With PBEsol, we obtain for the (1 0 0) surface plane of Th2CoN3 in #71 (t_film = 3.5 Å) a surface energy per unit area of 1.61 J/m2.
With PBE, we obtain for Ta3Hf3Sb2 in Pmm2 a volume per atom of 20.0 Å³ per atom.
With r2SCAN, we obtain for ordered Sb2Se1.5S1.5 in #31 an effective mass of electrons of 0.48 m_0.
Calculations on neutral indium on the gallium site (site 2 of 5) in InGa5Te6 in #8 (36-atom supercell, referenced to the pure elements) with MACE-MPA-0+D3(BJ) (machine-learned potential) yield an energy of formation of 0.31 eV.
Calculations on ZrSiN2O in #8 with SevenNet-0 (machine-learned potential) yield an elastic-constant Debye temperature TD of 514.1 K.
With Stillinger-Weber (force field), we obtain for ordered HgSe0.25S0.75 in #25 a bulk modulus of 64 GPa.
With WC, we obtain for the neutral cobalt vacancy in CoNi2Si6 in #12 (36-atom supercell, referenced to the pure elements) (remark: doubtful: it includes the strain energy of another functional's geometry) an energy of formation of 3.25 eV.
With PBE, we obtain for a neutral O vacancy (site 6 of 6) in Hf3ZrO8 in Pmm2 (24-atom cell, from the pure elements) an energy of formation of 5.83 eV.
With LDA, we obtain for Co6Ni2Si3Ge in #6 a D(E) averaged from about 0.4 eV below to about 0.4 eV above EF of 0.904 states/eV per atom, a spin polarisation in the vicinity of the Fermi level of -21.76 % and a largest local magnetic moment (spin contribution) of 0.633 μ_B.
Calculations on InGa2Al2As5 in Imm2 with revTPSS yield a calculated maximum bandgap in the neighbourhood of the Fermi energy of 1.052 eV and a calculated energy gap between occupied and unoccupied states of 1.052 eV.
Calculations on the (10-10) surface plane of ordered W0.5Mo0.5C in #164 (t_film = 5.1 Å) with PBE yield a WF of 4.59 eV.
With r2SCAN, we obtain for the (0 0 1) surface plane of B20 RhSn (t_film = 7.6 Å) (remark: doubtful: it includes the strain energy of another functional's geometry) a surface energy per unit area of 1.04 J/m2.
Calculations on the (0 0 1) surface plane of La4Y2O9 in #12 (t_film = 8.8 Å) with LDA yield a CBM depth below vacuum of 1.76 eV.
With PBE, we obtain for arsenic at the oxygen position in Ag2O in #134 (1-in-8 doping, with -1.6% equibiaxial strain parallel to (001)) a lattice parameter a of 4.739 Å, a length of lattice vector c of 5.239 Å, an average distance from the impurity site to the 4 nearest atoms of 2.424 Å and a per-atom volume change ΔV/V0 of 5.962 %.
Calculations on a two-dimensional (2D) nanosheet of PbCdI4 in #10 (layer number N = 1) with PBE+D3(BJ) yield a ΔEf of -0.83 eV/atom.
With PBE, we obtain for a film with its surfaces parallel to the (0001) planes of Pb (thickness ≈ 15 Å) a WF of 3.78 eV.
Calculations on the (10-10) surface plane of α-Hf (t_film = 13.7 Å) with PBE (remark: doubtful: it includes the strain energy of another functional's geometry) yield a surface energy per unit area of 1.88 J/m2.
With PBE, we obtain for TaMo2WCN3 in #156 a crystallographic density Dx of 12.11 g/cc, a mean distance to the closest neighbouring atom of 2.173 Å, a lattice parameter a of 2.891 Å, a length of lattice vector c of 11.57 Å, a mean nearest-neighbour (NN) distance of molybdenum for a coordination number of 6 of 2.202 Å and a mean nearest-neighbour (NN) distance of tungsten for a coordination number of 6 of 2.150 Å.
With r2SCAN, we obtain for the (0001) surface plane of C40 NbSi2 in #180 (t_film = 10.9 Å) a WF of 4.06 eV. Measurements on NbSi2 (P6222) find a work function of 4.2 eV.
With r2SCAN, we obtain for the (0 1 0) surface plane of Cd4S2SeTe in #8 (t_film = 8.6 Å) a surface energy per unit area of 0.29 J/m2.
With r2SCAN, we obtain for Y3In3Ga2N8 in Cm a volume per atom of 12.8 Å³ per atom.
With PBE, we obtain for the neutral nitrogen self-interstitial in TiGa3N4 in #221 (32-atom simulation cell) a displacement d_max of the most displaced host atom of 0.661 Å.
Calculations on neutral indium on the scandium site in ScPtIn in #157 (27-atom supercell, referenced to the pure elements) with PBEsol yield an energy of formation of 1.65 eV.
Calculations on the (0 1 0) surface plane of GeSiC in #12 (t_film = 5.1 Å) with PBE yield a mean distance to the closest neighbouring atom of 1.772 Å, a separation of the film's two opposite outermost atomic planes of 3.691 Å and a min. internuclear distance of 1.342 Å.
Calculations on a neutral Bi-on-Te antisite in BiTeCl in P63mc (under -1% of biaxial strain in the (0001) plane (on the ordered crystal's own axes), 24-atom cell) with HSE06 yield a calculated maximum bandgap in the neighbourhood of the Fermi energy of 1.508 eV and a calculated energy gap between occupied and unoccupied states of 0.000 eV. In experiments on undoped BiTeCl (polar hexagonal layered, P63mc), the band gap is 0.7 eV (optical spectroscopy).
With revPBE, we obtain for cubic BaTiO3 a calculated band gap of 1.78 eV. Measurements on BaTiO3 (Pm-3m) find a band gap of 3.41 eV (thermal gap from high-temperature equilibrium conductivity (above 600 C), conductivity minimum vs PO2).
With PBEsol, we obtain for Hf4CN2 in #67 a lattice parameter a of 6.397 Å, a b-axis length of 9.104 Å and a length of lattice vector c of 6.396 Å.
With PBEsol, we obtain for the (11-20) surface plane of MoRu in #187 (t_film = 6.8 Å) a surface energy per unit area of 3.04 J/m2.
With MACE-MPA-0 (machine-learned potential), we obtain for Bi2GaSbTe6 in #8 a ΔEf of -0.05 eV/atom.
With PBE, we obtain for CsTiBr3 in P63/mmc (remark: doubtful: it includes the strain energy of another functional's geometry) a ΔEf of -1.53 eV/atom.
With PBEsol, we obtain for Sn3Ge3Se3TeS2 in #38 a mean nearest-neighbour (NN) distance of sulfur for a coordination number of 6 of 2.873 Å.
Calculations on the neutral carbon vacancy (site 1 of 3) in ordered Hf0.8Zr0.2C in #166 (30-atom simulation cell) with PBE yield an average displacement of first-nearest-neighbor atoms away from the defect site of 0.104 Å and a displacement d_max of the most displaced host atom of 0.107 Å.